We ran PBE+U on Rb2NaFe2F7 in I4/mmm and found that its maximum spin magnetic moment on a single atom is 3.760 Bohr magnetons. When SbFeO3 in R3m (uniaxial strain ∥ [1-100]: +4.5%) is calculated with PBE+U, the maximum spin magnetic moment on a single atom is 4.244 Bohr magnetons. When calcite-type VBO3 (ferromagnetic (0001) sheets with alternating magnetization) is calculated with vdW-DF-C09, the maximum spin magnetic moment on a single atom is 1.745 Bohr magnetons and the energy difference E − E_FM (reference initialized as FM) is 158.4 meV per V atom. We ran DFT (LDA) on FeVO4 in Cmcm and found that its maximum spin magnetic moment on a single atom is 3.345 Bohr magnetons. When FeVO4 (P-1) is measured, the ordered moment is 4.51 μB (for Fe, the largest of three sites, along the ellipse's major axis, at 2 K, by neutron diffraction).